GGA-PBE gives CaFe2Se4 (I41/amd) a magnetic moment of 0.00 μB/atom.
r²SCAN gives Bi2FeAlO6 (P4/mmm, No. 123) (remark: doubtful) a magnetic moment of 0.47 μB/atom.
GGA-PBE gives BaNi4Sn2 (I4/mcm, No. 140) a magnetic moment of 0.00 μB/atom.
GGA-PBE predicts that Fe6Co (C2/m, No. 12) (uniaxially strained by -1.5% along [001]) has a magnetic moment of 2.30 μB/atom.
GGA-PBEsol gives spinel nickel germanate a magnetic moment of 0.57 μB/atom.
GGA-PBE predicts that NiAs-type chromium monotelluride has a magnetic moment of 1.71 μB/atom. Experimentally, it has a saturation moment per atom of 1.2 μB.
DFT-LDA predicts that ScVSe2Te2 (P-6m2, No. 187) ((0001) biaxial strain, ε = +1%) has a magnetic moment of 0.13 μB/atom.
GGA-PBEsol gives CaMn4O8 (R-3m) (+1% biaxial strain in the (0001) plane, other dimensions held) a magnetic moment of 0.77 μB/atom.
GGA-PBE predicts that NbNi12Ga3 (P4/mmm) has a magnetic moment of 0.09 μB/atom.
SCAN predicts that CuV2S4 (Fd-3m, No. 227) (1.5 GPa) has a magnetic moment of 0.43 μB/atom.
BLYP predicts that Ru3Co (Pmm2) (on the lattice of Ru3Rh) has a magnetic moment of 0.21 μB/atom.
GGA-PBEsol predicts that LiMg14FeO16 (P4/mmm, No. 123) has a magnetic moment of 0.15 μB/atom.
optB88-vdW predicts that Mn2Ni4AuSi (R-3m, No. 166) has a magnetic moment of 0.96 μB/atom.
GGA-PBE gives VPtSi (F-43m, No. 216) (constrained to the VNiSi lattice) a magnetic moment of 0.29 μB/atom.
GGA-PBEsol gives LiCo2O4 (Imma) a magnetic moment of 0.00 μB/atom.
GGA-PBE predicts that RuNi5Cu (P-6m2, No. 187) has a magnetic moment of 0.32 μB/atom.
GGA-PBEsol predicts that Fe3CoPdAu (Amm2, No. 38) (constrained to the Fe3CoPdNi lattice) has a magnetic moment of 1.63 μB/atom.
GGA-PBEsol gives Co2Rh (I4/mcm, No. 140) a magnetic moment of 1.34 μB/atom.
DFT-LDA predicts that ilmenite-type manganese metagermanate (uniaxially strained by -2.4% along [0001]) has a magnetic moment of 0.00 μB/atom.
rVV10 predicts that VFeP2S6 (C2, No. 5) (3 GPa) has a magnetic moment of 0.10 μB/atom.
GGA-PBEsol predicts that MgMnOSe (Pm, No. 6) ((010) biaxial strain, ε = -1%) has a magnetic moment of 0.00 μB/atom.
r²SCAN predicts that ScFeBC (P4mm, No. 99) has a magnetic moment of 0.46 μB/atom.
DFT-LDA gives BaMoP2O8 (C2/m, No. 12) a magnetic moment of 0.17 μB/atom.
r²SCAN gives Mn7Co5O16 (C2) a magnetic moment of 0.07 μB/atom.
r²SCAN gives CoPt (Pm-3m, No. 221) a magnetic moment of 1.22 μB/atom. Measurements on CoPt (P4/mmm) find a saturation moment per atom of 1.2 μB (magnetization).
r²SCAN gives MnSnSe3 (R3, No. 146) (uniaxially strained by -2% along [0001]) a magnetic moment of 0.75 μB/atom.
DFT-LDA predicts that orthorhombic chromium vanadate (Cmcm, No. 63) has a magnetic moment of 0.50 μB/atom.
GGA-PBEsol predicts that TiV2NbO8 (Pm, No. 6) (uniaxially strained by +3% along [001]) has a magnetic moment of 0.22 μB/atom.
GGA-PBE gives Cr8Fe3Ge3Si2 (Pm-3m, No. 221) a magnetic moment of 0.20 μB/atom.
GGA-PBEsol gives Mn3Ge (P63/mmc, No. 194) a magnetic moment of 1.10 μB/atom. Experimentally, Mn3Ge (D0_22, I4/mmm) has a saturation moment per atom of 0.23 μB (298 K, composition Mn3.4Ge).
GGA-PBEsol predicts that FeCoGa2 (P21, No. 4) has a magnetic moment of 0.56 μB/atom.
r²SCAN gives SrMn2As2 (P-3m1, No. 164) ((0001) biaxial strain, ε = -2%) (remark: not the ground state) a magnetic moment of 1.25 μB/atom.